r2SCAN run on FeNi2 (Cmcm) finished: magnetic moment = 1.5 μB/atom [experimental value: FeNi2 (alloy, Fm-3m): saturation moment per atom 1.444 μB (2 K, SQUID)]
LDA run on GeS2 (Fdd2), Mn atom occupying a Ge lattice site (site 1 of 2), 1-in-12 replacement finished: net spin moment of the cell = 3 μB, largest spin moment on one atom = 2.562 μB
HSE06 run on Au5Zn2Ga2, (001) film, ~10 Å thick, indexed on the ordered crystal's axes, outermost Au replaced by Cu finished: computed band gap = 0.0 eV
r2SCAN+SOC run on Na4BaAs2 (R-3m) finished: hole mass (harmonic mean over directions) = 0.384 m_e